First-principles data

Stillinger-Weber (force field) run on ZnS (P3m1) finished: V/N = 19.7 Å³/atom; vs observed: volume 19.78 Å³/atom (diffraction)
HSE06 run on Sr2ZrPt3Sb4 (P-4m2) finished: V/N = 24.2 Å³/atom
HISS run on Ni2Cu3 (Immm), -1% biaxial strain in the (100) plane finished: V/N = 11.9 Å³/atom
PBEsol run on trigonal IrRhCoCu (P3m1), moments aligned in the same direction finished: V/N = 12.7 Å³/atom
r2SCAN+SOC run on rhombohedral Cu3AuSn6 (R-3m), -3% uniaxial deformation along [0001] finished: V/N = 21.3 Å³/atom
r2SCAN run on monoclinic CeSb5 (C2/m) finished: V/N = 28.5 Å³/atom
r2SCAN run on triclinic YTiAu6 (P1) finished: V/N = 18.3 Å³/atom
PBEsol run on D019 Ti3Sn (P63/mmc) finished: V/N = 17.3 Å³/atom
SevenNet-0 (machine-learned potential) run on Sc2O3 (Pbcn) finished: V/N = 11.6 Å³/atom; vs observed: Sc2O3 (Ia-3): volume 11.80 Å³/atom (diffraction)
r2SCAN run on hexagonal Sr3MnN3 (P63/m), +0.5% (0001) biaxial strain finished: V/N = 19.3 Å³/atom
PBEsol run on stillwellite-type CaBPO5 finished: V/N = 10.7 Å³/atom; vs observed: volume 10.65 Å³/atom (diffraction)
WC run on hexagonal ZrTe (P-6m2) finished: V/N = 23.3 Å³/atom; vs observed: volume 23.68 Å³/atom (diffraction)